Simulation summary

Sr2Sb2O2S3 [No. 15] by HSE → calculated bandgap energy 2.26 eV; vs expt.: Sr2Sb2O2S3 (P21/c): band gap 2.44 eV (powder, diffuse reflectance)
Hf3ReRu2Si3 [No. 38] by r2SCAN+rVV10 → calculated density 12.05 g/cm3, E_compound − E_competing phases 5 meV/atom, cohesive energy Ec 7.16 eV atom⁻¹, total DOS at the Fermi energy 0.24 per eV per atom
Ba2SnSb2 [No. 71] by anisotropic Eliashberg theory in PBEsol → superconducting transition temperature from anisotropic Eliashberg theory 3.0 K
CsAgICl [No. 36] by r2SCAN+rVV10 → net spin moment 0.00 Bohr magnetons per atom
TiRhP [No. 62] by r²SCAN → E_form -1.25 eV atom⁻¹
NbSe2Br2 [No. 12] by HSE → calculated bandgap energy 1.73 eV
ordered Hf0.5Ti0.5O2 [No. 29], temperature: 300 by r²SCAN → lattice contribution to the thermal conductivity at 300 K, maximized over direction (Boltzmann equation, r2SCAN functional) 2.97 W/mK, κL (avg., isotopically pure, 300 K, r2SCAN-BTE) 2.62 W/mK, four-phonon contribution to the total scattering rate of heat-carrying phonons at 300 K (BTE, r2SCAN) 8 %, r2SCAN BTE mean free path Λ50 at 50% thermal conductivity accumulation at 300 K 7.3 nm
beta-ZrSi [Cmcm] by r²SCAN → r2SCAN square-wire resistivity ρ (w = 8 nm, T = 300 K) 32.4 μΩ-cm
RbK2CoF6 [No. 166], NM calculation by r2SCAN+U → calculated bandgap energy 3.87 eV
Ba3WO5Cl2 [No. 38] by GW (G₀W₀@r2SCAN) → calculated bandgap energy 5.72 eV
TaSbO4 [No. 2] by r²SCAN → net spin moment 0.00 Bohr magnetons per atom
Ba2YPaO6 [Fm-3m] by HSE → calculated bandgap energy 5.54 eV
RbTi2F9 [No. 15] by r²SCAN → E_form -3.63 eV atom⁻¹
Na2PdSe2 [No. 36] by r²SCAN → calculated bandgap energy 0.91 eV
Cs2SiOS2 [No. 12] by r2SCAN+rVV10 → net spin moment 0.00 Bohr magnetons per atom
Ag2MgI4 [I-42m] by r2SCAN+rVV10 → calculated density 4.88 g/cm3, E_compound − E_competing phases 40 meV/atom, cohesive energy Ec 2.63 eV atom⁻¹